DFT results

Crystal & Symmetry & System & Theory & Remark & Average volume per atom [Å³ per atom] & measured \\
\hline
Mg3ZnSeTe3 & Pm & - & MACE-MPA-0 (machine-learned potential) & - & 31.5 & - \\
Co₂NiSn₂ & R3m, no. 160 & - & HSE06 hybrid DFT & - & 14.2 & - \\
cristobalite-type aluminum phosphate & I4̄, no. 82 & - & r²SCAN+rVV10 & - & 14.9 & AlPO4 (P3121): volume = 12.89 Å³/atom (diffraction) \\
Ga₃AsSb₂ & P3m1, no. 156 & - & r²SCAN+D3(BJ) & - & 26.4 & - \\
Hf3SiO8 & I-42m & - & r2SCAN meta-GGA & - & 10.6 & - \\
ordered Ta₀.₅Nb₀.₅Mo₄ & Cmmm, no. 65 & - & r²SCAN+SOC & - & 16.1 & - \\
BaAl₂Se₂Te₂ & Cccm, no. 66 & - & PET-OMAD-S (machine-learned potential) & - & 31.5 & - \\
L12 TiAl3 & Pm-3m & - & PET-OMAD-S (machine-learned potential) & - & 15.4 & - \\
TaVCSi & P3̄m1, no. 164 & - & optB88-vdW & - & 12.7 & - \\
Rb₂CdO₂ & Ibam, no. 72 & - & AM05 & - & 21.6 & - \\
MoIrGeSi & P4mm, no. 99 & - & DFT (PBEsol) & - & 13.9 & - \\
Sr₂PdCu & R3m, no. 160 & biaxially strained by -3% in the (112̄0) plane & r2SCAN meta-GGA & - & 31.0 & - \\
Ta₂HfNbC₂ & P1̄, no. 2 & - & DFT (PBEsol) & - & 14.1 & - \\
BaAgP & P-6m2 & -1.5% uniaxial strain along [0001] & PET-MAD-S 1.6 (machine-learned potential) & - & 26.0 & unstrained BaAgP (P63/mmc): volume = 25.76 Å³/atom (diffraction) \\
ordered In₀.₅Al₀.₅Se & C2/c, no. 15 & - & DFT (PBEsol) & - & 25.2 & - \\
Al₃AsSb₂ & I4̄m2, no. 119 & biaxially strained by -3.6% in the (001) plane & optB86b-vdW & - & 26.5 & - \\
HfAuLi₂ & F4̄3m, no. 216 & - & DFT-LDA & - & 15.7 & - \\
Be₃Zn₅S₈ & P3m1, no. 156 & - & r2SCAN meta-GGA & - & 17.7 & - \\
LaAg3AuIn & R3m & - & DFT (PBEsol) & - & 20.4 & - \\
YLaSi₂ & Pmc2₁, no. 26 & - & SOGGA & - & 22.8 & - \\
La₆InAgZn₄ & I4/mmm, no. 139 & - & vdW-DF2 & - & 30.2 & - \\
ordered Hg₀.₂₅Zn₀.₇₅Te₀.₇₅S₀.₂₅ & Cm, no. 8 & - & PET-OMAD-S (machine-learned potential) & - & 27.2 & - \\
CaZnGa2Al & I-4m2 & +3% biaxial strain in the (001) plane & BEEF-vdW & - & 20.9 & - \\
TiSn₃S₃Se₅ & P3m1, no. 156 & +0.8% uniaxial strain parallel to [11̄00] & optB88-vdW & - & 25.0 & - \\
K3TeO4Cl & P-43m & - & DFT (PBEsol) & - & 22.7 & - \\
zinc-blende ZnS & F4̄3m, no. 216 & - & AFQMC & - & 19.6 & volume = 19.78 Å³/atom (diffraction) \\
SrCu₂Te₂ & I4/mmm, no. 139 & +1.2% uniaxial strain parallel to [100] & DFT (PBEsol) & - & 23.6 & - \\
Ca₃MgPNI₂ & Pm, no. 6 & - & PET-MAD-S 1.6+D3(BJ) (machine-learned potential) & - & 24.4 & - \\
Cd2Hg3Te5 & R3m & -2% biaxial strain in the (0001) plane & N12 & - & 34.2 & - \\
Hf₂CrMn₃ & R3̄m, no. 166 & -0.75% uniaxial strain parallel to [11̄00] & r2SCAN meta-GGA & doubtful & 15.4 & - \\
Na₂LiTaS₄ & P4̄2m, no. 111 & +1% uniaxial strain parallel to [100] & DFT-LDA & - & 33.6 & - \\
In2PBi & R3m & - & HSE03 & - & 31.8 & - \\